Computed values

With r2SCAN+U, we obtain for BaMnF₆ in R-3m a C11 of 101 GPa, a C12 of 42.1 GPa, a C13 of 30.2 GPa, a C33 of 130 GPa, a C44 of 18.6 GPa and a C14 of -0.1 GPa. Calculations on FeO(O₂)(SO₄) in P-1 with r2SCAN+rVV10 yield a C44 of 6.6 GPa, a C55 of 7.1 GPa, a C66 of 22.7 GPa, a C14 of 0.4 GPa, a C15 of -2.0 GPa and a C16 of 1.7 GPa. Calculations on Y₃ScP₄ in P2/c with r2SCAN meta-GGA yield a C44 of 76.3 GPa, a C55 of 76.1 GPa, a C66 of 63.9 GPa, a C15 of -17.1 GPa, a C25 of 16.8 GPa and a C35 of -0.1 GPa. Calculations on Sr2Mg3Zn in R-3m with r2SCAN meta-GGA yield a C11 of 55.2 GPa, a C12 of 18.9 GPa, a C13 of 14.4 GPa, a C33 of 57.1 GPa, a C44 of 17.0 GPa and a C14 of 5.3 GPa. Calculations on Ca₂CuAu₃Al₄ in P-4m2 with r2SCAN meta-GGA yield a C11 of 129 GPa, a C12 of 51.2 GPa, a C13 of 75.4 GPa, a C33 of 133 GPa and a C66 of 26.0 GPa. With r2SCAN+rVV10, we obtain for C11H14N2OS in P-1 a C45 of 1.6 GPa, a C46 of -2.1 GPa and a C56 of 1.2 GPa. With r2SCAN meta-GGA, we obtain for Zr₂CuAs in P2₁/m a C11 of 265 GPa, a C12 of 90.0 GPa, a C13 of 85.7 GPa, a C22 of 240 GPa, a C23 of 108 GPa and a C33 of 212 GPa. With r2SCAN meta-GGA, we obtain for Mg₄AuSn₃ in P4/mmm a C11 of 76.7 GPa, a C12 of 46.0 GPa, a C13 of 46.0 GPa, a C33 of 73.7 GPa, a C44 of 9.9 GPa and a C66 of 12.3 GPa. Calculations on NiPd₂ in C2/m with r2SCAN meta-GGA yield a C44 of 68.5 GPa, a C55 of 79.6 GPa, a C66 of 54.1 GPa, a C15 of -29.7 GPa, a C25 of 8.3 GPa and a C35 of 18.8 GPa. With r2SCAN meta-GGA, we obtain for LaMgAg₂ in P6₃/mmc a C11 of 90.2 GPa, a C12 of 45.8 GPa, a C13 of 46.7 GPa, a C33 of 83.0 GPa and a C44 of 24.8 GPa. Calculations on Sc2Pd2Ge in C2/c with r2SCAN meta-GGA yield a C44 of 41.6 GPa, a C55 of 39.0 GPa, a C66 of 63.7 GPa, a C15 of -23.3 GPa, a C25 of 1.4 GPa and a C35 of 10.7 GPa. Calculations on Bi₂Si₂O₇ in C2/m with r2SCAN meta-GGA (remark: elastically unstable) yield a C46 of 42.5 GPa. Calculations on YMgB in Cmcm with r2SCAN meta-GGA yield a C11 of 123 GPa, a C12 of 48.5 GPa, a C13 of 15.6 GPa, a C22 of 57.7 GPa, a C23 of 32.3 GPa and a C33 of 193 GPa. With r2SCAN meta-GGA, we obtain for CaRhAsO6 in P-31c a C11 of 270 GPa, a C12 of 136 GPa, a C13 of 67.6 GPa, a C33 of 129 GPa, a C44 of 49.4 GPa and a C15 of 19.8 GPa. With r2SCAN meta-GGA, we obtain for K₂ZnSi₂O₆ in C222₁ a C44 of 31.3 GPa, a C55 of 42.4 GPa and a C66 of 27.6 GPa. Experiment gives HoNi2B2C (I4/mmm) a C11 of 294.7 GPa (77 K, sound velocity), a C12 of 165.3 GPa (77 K, sound velocity), a C33 of 282 GPa (77 K, ultrasonic phase method), a C44 of 60.2 GPa (77 K, sound velocity) and a C66 of 151.5 GPa (77 K, ultrasonic phase method). With r2SCAN meta-GGA, we obtain for HoNi₂B₂C in I4/mmm a C11 of 306 GPa, a C12 of 155 GPa, a C13 of 145 GPa, a C33 of 289 GPa, a C44 of 66.1 GPa and a C66 of 145 GPa.